Simulation summary

## rhombohedral Mg$_{2}$TiSiO$_{6}$ (R3, no. 146), under uniaxial strain of -1% in the [1$\bar{1}$00] direction
PET-MAD-S 1.6 (machine-learned potential) results
energy relative to the unstrained cell: 0.951 meV/atom
uniaxial stress, positive in tension: -3.222 GPa

## NbMoSe2Te2 (Pm)
revTPSS results
remark: doubtful: it includes the strain energy of another functional's geometry
energy of formation: -0.54 eV per atom

## tetragonal ordered Ga$_{0.2}$Sc$_{0.8}$N (I4/m, no. 87)
r2SCAN meta-GGA results
theoretical smallest direct gap: 1.751 eV

## 2H-WSe2 (P63/mmc)
B3LYP results
theoretical smallest direct gap: 2.535 eV
lab value: smallest direct gap 1.71 eV (2H, 77 K, A exciton transition energy, exciton binding not added)

## orthorhombic TiSnSi$_{2}$O$_{8}$ (Immm, no. 71)
DFT (PBE) results
density: 4.970 g/cm³
mean distance to the nearest neighbour: 1.846 Å
lattice constant a: 5.761 Å
lattice constant b: 6.326 Å
lattice constant c: 6.431 Å
mean distance from the Ti site to its 6 nearest neighbours: 1.969 Å

## cubic SrCaFeNbO6 (F-43m, cubic)
DFT (PBE) results
remark: not the ground state
largest spin moment on one atom: 3.733 μB

## MgZnSe2 (P63mc)
DFT (PBEsol) results
theoretical band gap: 1.43 eV

## tetragonal cobalt(II) antimonate (P4$_{2}$/mnm, no. 136)
DFT (PBE) results
energy of formation: -1.05 eV per atom

## tetragonal lead hafnium titanium oxide Pb$_{2}$HfTiO$_{6}$ (P4mm, no. 99), (001) in-plane biaxial strain of +2%, no out-of-plane cell relaxation
PET-OMat-S (machine-learned potential) results
energy relative to the unstrained cell: 10.30 meV/atom
mean in-plane stress, positive in tension: 5.632 GPa

## hafnium zirconium sulfide Hf$_{2}$ZrS$_{6}$, sheet, under an in-plane biaxial strain of +1%
rev-vdW-DF2 results
ionization potential: 6.63 eV

## Cu3Au-type TaIr$_{3}$
DFT (PBE) results
bulk modulus: 327 GPa

## MgZn3O4 (P3m1), +0.5% biaxial strain in the (11-20) plane
DFT (PBEsol) results
mean electron mass: 0.19 electron masses

## fct iron platinum, (001) in-plane biaxial strain of +1.6%, no out-of-plane cell relaxation
DFT-LDA results
net moment: 1.63 μB per atom
lab value: unstrained FePt (P4/mmm): net moment 1.7 μB/atom

## Ruddlesden-Popper Ba2PbO4 (I4/mmm), at 20 GPa
DFT (PBE) results
volume: 15.8 Å³ per atom
lab value: Ba2PbO4 (I4/mmm) at ambient pressure: volume 17.53 Å³/atom (diffraction)

## Cr4AlSnC2 (P-6m2)
DFT (PBEsol) results
volume: 11.6 Å³ per atom

## hexagonal europium zinc germanide EuZnGe (P6$_{3}$/mmc, no. 194)
PBE+U results
largest spin moment on one atom: 6.740 μB